First-principles data

Calculations on Si2N2O in Cmc21 with PW91 (remark: doubtful: it includes the strain energy of another functional's geometry) yield a formation energy of -1.7 eV per atom. Measurements on Si2N2O (Cmc21) find a formation enthalpy of -888 kJ/mol (powder, 298.15 K, Knudsen-cell mass spectrometry).
Calculations on GaMg₃N in Pm-3m with DFT-LDA yield a formation energy of -0.5 eV per atom.
Calculations on Rh₂PdO₄ in Fd-3m with r²SCAN (remark: doubtful: it includes the strain energy of another functional's geometry) yield a formation energy of -0.6 eV per atom.
With PBE+D3(BJ), we obtain for Ge₄S₇Se in P3m1 a formation energy of -0.3 eV per atom.
Calculations on MoSSe in P-3m1 with MACE-MPA-0 (machine-learned potential) (remark: doubtful: it includes the strain energy of another functional's geometry) yield a formation energy of -0.7 eV per atom.
Calculations on Al5B2N7 in R3m with SCAN (remark: doubtful: it includes the strain energy of another functional's geometry) yield a formation energy of -1.3 eV per atom.
With rev-vdW-DF2, we obtain for PbAlTe in R-3m a formation energy of 0.0 eV per atom.
With SevenNet-0+D3(BJ) (machine-learned potential), we obtain for TaBiBa₂O₆ in C2/m a formation energy of -2.7 eV per atom.
Calculations on SnZnPSb in Pmm2 with MACE-MPA-0 (machine-learned potential) yield a formation energy of -0.1 eV per atom.
Calculations on Zr₅C₂N₃ in R-3m with r²SCAN yield a formation energy of -1.7 eV per atom.
Calculations on Ti₃LiSe₆ in P-3m1 with MACE-MPA-0 (machine-learned potential) (remark: doubtful: it includes the strain energy of another functional's geometry) yield a formation energy of -1.2 eV per atom.
Calculations on In₂PSb in P4/mmm with SevenNet-0 (machine-learned potential) yield a formation energy of 0.1 eV per atom.
With GGA-PBEsol, we obtain for WTiO₄ in I-4m2 a formation energy of -2.5 eV per atom.
With r²SCAN, we obtain for NiCoPd₂O₄ in C2/m (remark: doubtful: it includes the strain energy of another functional's geometry) a formation energy of -1.0 eV per atom.
Calculations on NbW₇ in P-4m2 with r²SCAN yield a formation energy of 0.1 eV per atom.
Calculations on magnesium telluride in Fm-3m (initial structure: rock salt) with GGA-PBEsol yield a formation energy of -0.8 eV per atom. In experiments on MgTe (wurtzite (B4), P63mc), the formation enthalpy is -208 kJ/mol (298 K).
With GGA-PBE, we obtain for Ru₂TaTi in P4/mmm a formation energy of -0.5 eV per atom.
Calculations on cubic PbHfO3 in Pm-3m with GGA-PBE yield a formation energy of -2.5 eV per atom.
Calculations on BiBe₂I in P3m1 with r2SCAN+D4 yield a formation energy of 0.2 eV per atom.
With MS2, we obtain for Pb3Hg3S3TeSe2 in P31m (remark: doubtful: it includes the strain energy of another functional's geometry) a formation energy of -0.2 eV per atom.
Calculations on Bi₃Rb₂ in Fmmm with DFT-LDA (remark: doubtful: it includes the strain energy of another functional's geometry) yield a formation energy of -0.3 eV per atom.
With GGA-PBE, we obtain for Zr3W2Si3 in P63/mcm a formation energy of -0.6 eV per atom.
Calculations on MoCr₆Ca₄O₁₆ in Fmm2 with PBE+U yield a formation energy of -2.4 eV per atom.
With GGA-PBE, we obtain for Sn₃SSe₅ in P3m1 (remark: doubtful: it includes the strain energy of another functional's geometry) a formation energy of -0.3 eV per atom.
Calculations on SrZn2Ge2 in I4/mmm with GGA-PBEsol yield a formation energy of -0.4 eV per atom.
Calculations on trinickel silicide in Pm-3m with GGA-PBE yield a formation energy of -0.5 eV per atom. As measured, Ni3Si (Pm-3m) has a formation enthalpy of -149.1 kJ/mol (298 K).
Calculations on Fe₂PBr in R-3m with GGA-PBEsol yield a formation energy of -0.2 eV per atom.
Calculations on MgLiAg₄La₂ in P4/mmm with revPBE (remark: doubtful: it includes the strain energy of another functional's geometry) yield a formation energy of -0.2 eV per atom.
Calculations on WTiO₅ in I4mm with r2SCAN+rVV10 yield a formation energy of -2.6 eV per atom.
Calculations on Hf₄S₇Se in R3m with PET-OMat-S (machine-learned potential) yield a formation energy of -1.5 eV per atom.
Calculations on VGaSi₂ in R3m with DFT-LDA yield a formation energy of 0.2 eV per atom.
Calculations on MoWN₂ in P-3m1 with GGA-PBEsol yield a formation energy of -0.5 eV per atom.